Simulation summary

AuAgS₄ in P2/c, No. 13
functional: HSE06
calculated minimum direct band gap: 1.563 eV
harmonic mean of the directional hole effective masses: 0.505 m₀

GaBP₂ in P3m1, No. 156, under biaxial strain of -3% in the (0001) plane
functional: HSE12s
calculated minimum direct band gap: 1.394 eV

Cs₄AgI₃ in Cmmm, No. 65
functional: HISS+SOC
calculated minimum direct band gap: 2.573 eV

CaCuTeF in P4/nmm, -1.5% biaxial strain in the (001) plane
functional: r2SCANh
calculated minimum direct band gap: 2.867 eV
strain-induced change in total energy: 2.775 meV/atom
mean in-plane stress σ∥ (positive = tensile): -1.611 GPa

SrMgSe₂ in R3̄m, No. 166, under biaxial strain of +0.5% in the (0001) plane
functional: HSE06
calculated minimum direct band gap: 3.137 eV

Ba₂Cu₂STeSe in Cm, No. 8, under biaxial strain of -1% in the (001) plane
functional: HSE06
calculated minimum direct band gap: 1.841 eV
strain-induced change in total energy: 1.139 meV/atom
mean in-plane stress σ∥ (positive = tensile): -0.706 GPa

AgRbK₂OI₂ in I4mm, No. 107
functional: DD-RSH-CAM
calculated minimum direct band gap: 4.857 eV

CdGa₂Se₄ (cadmium gallium selenide) in P4̄2m, No. 111
functional: SCAN+rVV10
calculated minimum direct band gap: 1.448 eV
expt.: CdGa2Se4 (thiogallate, I-4): smallest direct gap = 2.32 eV (300 K, allowed transition, optical)

V4Rh4Ga2BiSb in I-4, on the lattice of Nb4Rh4Ga2BiSb
functional: r2SCAN
calculated minimum direct band gap: 0.486 eV

CdSnN2 in I-42d, on the lattice of CdGeN2
functional: HSE06
calculated minimum direct band gap: 1.020 eV

half-Heusler LuNiBi in F4̄3m, No. 216
functional: HSE06
calculated minimum direct band gap: 0.925 eV

Ba₃PtO₄ in I4/mmm, No. 139, under biaxial strain of +1% in the (001) plane
functional: DD-r2SCANH
calculated minimum direct band gap: 3.736 eV

rhombohedral BTO in R3m, No. 160, 5 GPa
functional: SCAN0
calculated minimum direct band gap: 4.738 eV
expt.: BaTiO3 (tetragonal, P4mm) at ambient pressure: smallest direct gap = 3.05 eV (single crystal, 298 K, from k^2 extrapolation, optical absorption edge)

MgTe (magnesium telluride) in Fm3̄m, No. 225, 1 GPa
functional: MN12-SX
calculated minimum direct band gap: 3.491 eV
expt.: MgTe (F-43m) at ambient pressure: band gap = 3.67 eV (2 K)

MgCdZn₂TeSe₃ in Cm, No. 8, strained +1.5% in shear between [010] and [001]
functional: DD-r2SCANH
calculated minimum direct band gap: 2.622 eV

YHTeSe in Pm, No. 6
functional: M08-SO
calculated minimum direct band gap: 4.107 eV